formula & space group & functional & result & observed \\
\hline
cubic silver phosphate & - & B3LYP & lattice constant a 6.140 Å & a = 6.004 Å (diffraction structure determination) \\
chalcopyrite zinc tin arsenide & I-42d & revPBE+D3 & lattice constant a 5.827 Å; lattice constant c 11.694 Å & a = 5.851, c = 11.704 Å (chalcopyrite, 298 K) \\
Zn2MoO4(TeO3) & P21 & PBE0 & lattice constant a 5.166 Å; lattice constant b 8.617 Å; lattice constant c 7.323 Å; cell angle β 100.56 degrees & - \\
orthorhombic α-copper(I) thiocyanate & - & MS2 & lattice constant a 6.586 Å; lattice constant b 10.950 Å; lattice constant c 7.192 Å & a = 6.662, b = 10.994, c = 7.224 Å (diffraction, on the paper's own axes) \\
B1 titanium carbide & - & PBE0 & lattice constant a 4.304 Å & a = 4.33 Å (NaCl type, powder, ball-milled 5 h, nominal composition Ti55C45, XRD) \\
SrAuSi$_3$ & I4mm & vdW-DF-cx & lattice constant a 4.425 Å; lattice constant c 9.813 Å & a = 4.409, c = 9.947 Å \\
L12 Fe$_3$Pt & Pm-3m & PBE & lattice constant a 3.737 Å & a = 3.73 Å (L1_2 cubic) \\
alpha-zinc phosphide & P4$_2$/nmc & r2SCAN & lattice constant a 8.030 Å; lattice constant c 11.336 Å & a = 8.097, c = 11.45 Å (tetragonal) \\
Rb2Zn3(SeO3)4 & P21/c & r2SCAN+D3 & lattice constant a 14.071 Å; lattice constant b 6.990 Å; lattice constant c 14.595 Å; cell angle β 94.22 degrees & - \\
Zn$_2$Mo$_3$O$_8$ & P6$_3$mc & vdW-DF3-opt2 & lattice constant a 5.777 Å; lattice constant c 9.941 Å & a = 5.773, c = 9.912 Å (18 K, diffraction) \\
Nb$_3$Se$_5$Cl$_7$ & P2$_1$/m & HSE06+D3 & lattice constant a 7.413 Å; lattice constant b 12.517 Å; lattice constant c 7.953 Å; cell angle β 106.41 degrees & - \\
GdScS$_3$ & Pnma & PBE & lattice constant a 7.068 Å; lattice constant b 9.552 Å; lattice constant c 6.430 Å & a = 7.036, b = 9.457, c = 6.383 Å (diffraction, on the paper's own axes) \\
marcasite-type iron diselenide & Pnnm & OFR2 & lattice constant a 4.758 Å; lattice constant b 5.723 Å; lattice constant c 3.560 Å & a = 4.788, b = 5.778, c = 3.582 Å (198 K, diffraction, on the paper's own axes) \\
YNiC2 & Amm2 & revPBE & lattice constant a 3.637 Å; lattice constant b 4.537 Å; lattice constant c 6.037 Å & a = 3.573, b = 4.508, c = 6.035 Å (orthorhombic CeNiC2-type, Amm2 setting, powder XRD, on the paper's own axes) \\
L21 Ru$_2$MnGe & - & optB86b-vdW & lattice constant a 5.964 Å & a = 5.985 Å (powder) \\
Tl$_2$BiP$_2$S$_7$ & C2/c & optB88-vdW & lattice constant a 23.281 Å; lattice constant b 6.744 Å; lattice constant c 18.567 Å; cell angle β 120.88 degrees & - \\
Li$_2$In$_2$GeS$_6$ & Cc & AM05 & lattice constant a 12.247 Å; lattice constant b 7.191 Å; lattice constant c 12.201 Å; cell angle β 109.96 degrees & a = 12.165, b = 7.084, c = 12.131 Å (single crystal, 296 K, single-crystal diffraction, on the paper's own axes) \\
Na2ZnGe2S6 & Cc & vdW-DF2 & lattice constant a 7.367 Å; lattice constant b 12.807 Å; lattice constant c 11.994 Å; cell angle β 101.50 degrees & - \\
cubic titanium tetrabromide & - & rev-vdW-DF2 & lattice constant a 11.137 Å & a = 11.3 Å (cubic, X-ray diffraction) \\
PrAlO3 & R-3c & r2SCAN & lattice constant a 5.353 Å; lattice constant c 12.996 Å & a = 5.334, c = 12.97 Å \\
beta-NbPt$_3$ & - & vdW-DF3-opt2 & lattice constant a 4.901 Å; lattice constant b 5.572 Å; lattice constant c 9.342 Å; cell angle β 100.69 degrees & b = 5.537 Å (on the paper's own axes) \\
matlockite-type strontium fluorochloride & - & MS2 & lattice constant a 4.118 Å; lattice constant c 6.974 Å & a = 4.126, c = 6.958 Å \\
orthorhombic zinc monoantimonide & Pbca & HSE06 & lattice constant a 6.214 Å; lattice constant b 7.783 Å; lattice constant c 8.169 Å & a = 6.205, b = 7.746, c = 8.103 Å (orthorhombic ZnSb, 300 K, powder XRD, on the paper's own axes) \\
LuNiC$_2$ & Amm2 & optB86b-vdW & lattice constant a 3.435 Å; lattice constant b 4.473 Å; lattice constant c 5.938 Å & a = 3.45, b = 4.479, c = 5.986 Å (295 K, powder X-ray diffraction, on the paper's own axes) \\